When Ga2AlN3 (alloy, P63mc) is measured, the band gap is 4.09 eV (film, photoluminescence peak). Within hybrid DFT (HSE06), gallium aluminum nitride (Ga2AlN3) (C2221, orthorhombic) is found to have a computed electronic band gap of 3.84 eV.
Within PET-MAD-S 1.6+D3(BJ) (machine-learned potential), AgCu2PS4 (Pmn21, orthorhombic) is found to have a mean atomic volume of 18.1 A^3/atom.
InGaPSb (Pmm2, orthorhombic) (at the lattice parameters of InGaAsSb) was studied in hybrid DFT (HSE06), where its computed minimum direct energy gap equals 0.278 eV.
Within N12, FeAsTe (P21/c, monoclinic) (-2% [010] uniaxial strain) is found to have an energy difference ΔE with respect to the unstrained lattice of 6.915 meV atom⁻¹ and a uniaxial stress σ (positive in tension) of -6.427 GPa.
Within r²SCAN50+SOC, silver magnesium gallium oxide (AgMg2GaO4) (I-42m, tetragonal) is found to have a computed electronic band gap of 5.66 eV.
NaGaSe2 (P-3m1) was studied in DFT (PBEsol), where its formation enthalpy equals -0.73 eV per atom.
Within PET-OMat-S (machine-learned potential), Cd3Hg3Se5Te (P3m1, trigonal) is found to have a B0 of 41 GPa.
Within AK13, Cd4SeO3 (P-43m, cubic) is found to have a conduction-band effective mass of 0.13 m0.